Simulation summary

CdCr2VO6 [R3], R3 order with 38% unlike pairs by DFT-r2SCAN => net spin moment 0.7 μB per atom
cubic SnP2 [Pa-3] by DFT-r2SCAN => cell volume per atom 21 Å3/atom
tetragonal Sr2Pt3ZnGe4 [P-4m2] by DFT-HSE06 => ΔH_f -0.8 eV atom⁻¹
CdPb4S4Se [R3m], +2.25% uniaxial strain along [11-20] by SevenNet-0 (machine-learned potential) => cell volume per atom 26 Å3/atom
wurtzite GaP [P63mc], at 6 GPa by DD-RSH-CAM => calculated direct band gap 2.394 eV [measured: GaP (P63mc): band gap 2.19 eV (nanostructure, film, 10 K, photoluminescence excitation)]
cubic GeHf5N8 [F-43m] by PET-OMAD-S (machine-learned potential) => v_L (polycrystal) 5.857 km s⁻¹, v_t (polycrystal) 3.114 km s⁻¹, Debye temperature (elastic) 446.4 K
monoclinic MoSSe [Cm] by rev-vdW-DF2 => calculated direct band gap 1.383 eV
orthorhombic Se [C2221], +1% uniaxial strain along [100] by r2SCAN+D3(BJ) (remark: doubtful: it relaxed to a cell whose proportions differ from the given one's by over 8%) => strain-induced change in total energy 0.003 meV/atom, stress along the uniaxial loading direction (positive for tension) 0.368 GPa
monoclinic W2Pt2AlCu [P21/m], -2% biaxial strain in the (001) plane by DFT-PBEsol => DOS near E_F (about ±0.4 eV) 0.484 states/eV per atom, strain-induced change in total energy 14.00 meV/atom, ⟨σ_∥⟩ (tension positive) -8.252 GPa
tetragonal TiMoCo3Pt3 [P-4m2], -2.25% biaxial strain in the (001) plane by EAM (force field) => strain-induced change in total energy 7.752 meV/atom, ⟨σ_∥⟩ (tension positive) -4.129 GPa
rhombohedral LiSc4Ir2 [R-3m] by MACE-MPA-0 (machine-learned potential) => ΔH_f -0.7 eV atom⁻¹
tetragonal Ca2ScCu4Ge3 [P-4m2] by DFT (LDA) (remark: doubtful: it includes the strain energy of another functional's geometry) => ΔH_f -0.4 eV atom⁻¹
trigonal Nb2Cr3Mo4 [P-3m1] by AM05 => DOS near E_F (about ±0.2 eV) 0.564 states/eV per atom
orthorhombic Zr2I5Cl [Amm2] by r2SCAN+D3(BJ) => cell volume per atom 37 Å3/atom
monoclinic YbPt5 [Cm] by DFT-HSE06 => DOS near E_F (about ±0.2 eV) 0.818 states/eV per atom
TaPCl [Cm], +2% biaxial strain in the (001) plane by HSE06+D3(BJ) => DOS near E_F (about ±0.2 eV) 0.153 states/eV per atom